{"compound": "Ag2 O4 Si1 Zn1", "space_group": "Pc", "method": "HSE06, of the electrons alone, at long wavelengths", "double refraction": 0.015, "refractive index (RI)": 1.890}
{"compound": "Zn5SeS4", "space_group": "I-4", "system": "temperature: 900, bands: hse06, carriers: electrons, doping: 19", "method": "phonons at Γ and the response to a field (r2SCAN)", "AMSET input static dielectric constant ε0": 8.7, "effective phonon energy for polar optical scattering [meV]": 40}
{"compound": "Mg2Ni3Zn", "space_group": "P63/mmc", "system": "(20-21) surface, no spin", "method": "r²SCAN", "surface energy per unit area [J m⁻²]": 1.63}
{"compound": "RuMo2Se4", "space_group": "P-1", "system": "temperature: 780, grain: 50", "method": "r2SCAN+rVV10", "c-axis lattice thermal conductivity at 780 K from the Boltzmann transport equation with r2SCAN [W m-1 K-1]": 3.44}
{"compound": "B2 Ca1 Rh2", "space_group": "Fddd", "method": "r2SCAN, with independent particles", "film k at 248 nm": 1.63, "refractive index n of the film at 248 nm": 1.76}
{"compound": "octalithium silicate (Li8SiO6)", "space_group": "P63cm", "method": "r2SCAN+rVV10", "volume [Å³ per atom]": 8.8, "measured": "volume 9.03 Å³/atom (diffraction)"}
{"compound": "Cs2 Re2 S5", "space_group": "R-3c", "method": "HSE", "theoretical band gap [eV]": 1.79}
{"compound": "β-C2S", "space_group": "P21/c", "system": "temperature: 300", "method": "Boltzmann equation in r2SCAN", "κl,avg at T = 300 K (r²SCAN) [W m-1 K-1]": 2.88, "minimum principal component of κph(300 K) from the BTE at the r²SCAN level [W m-1 K-1]": 2.58, "ratio of maximum to minimum directional lattice thermal conductivity at 300 K from the Boltzmann transport equation with the r2SCAN functional": 1.31, "average phonon linewidth-to-frequency ratio at 300 K from the Boltzmann transport equation with r2SCAN [%]": 2.69, "fraction of the phonon thermal conductivity carried by interband tunneling at 300 K (r2SCAN BTE) [%]": 23.61}
{"compound": "cubic zinc telluride", "method": "Boltzmann equation in r2SCAN", "fraction of the phonon thermal conductivity carried by interband tunneling at 300 K (r2SCAN BTE) [%]": 1.00, "ratio of maximum to minimum directional lattice thermal conductivity at 300 K from the Boltzmann transport equation with the r2SCAN functional": 1.00, "minimum principal component of κph(300 K) from the BTE at the r²SCAN level [W m-1 K-1]": 19.22, "average phonon linewidth-to-frequency ratio at 300 K from the Boltzmann transport equation with r2SCAN [%]": 1.00, "κl,avg at T = 300 K (r²SCAN) [W m-1 K-1]": 19.2, "measured": "thermal conductivity 0.18 W/(cm K) (300 K, lattice part)"}
{"compound": "Cd1 Ho4 S7", "space_group": "Cm", "method": "r²SCAN", "remark": "4f moments left out", "net magnetization [μB per atom]": 0.00}
{"compound": "Mg2 N3 Ta1", "space_group": "Cmc21", "method": "r²SCAN", "κL along the highest-κ direction at 300 K (r2SCAN, BTE) [W m-1 K-1]": 37.55}
{"compound": "Er2 O11 Te4", "space_group": "C2/c", "method": "Boltzmann equation in r2SCAN", "fraction of the phonon thermal conductivity carried by interband tunneling at 300 K (r2SCAN BTE) [%]": 16.42, "maximum-to-minimum directional phonon thermal conductivity ratio at 300 K from the r²SCAN functional": 2.6, "lattice thermal conductivity along the least conductive direction at 300 K (r2SCAN) [W m-1 K-1]": 1.37, "average frequency-normalised phonon broadening at 300 K at the r2SCAN level [%]": 2.4, "BTE-calculated mean phonon thermal conductivity κph at 300 K using the r²SCAN functional [W m-1 K-1]": 2.56}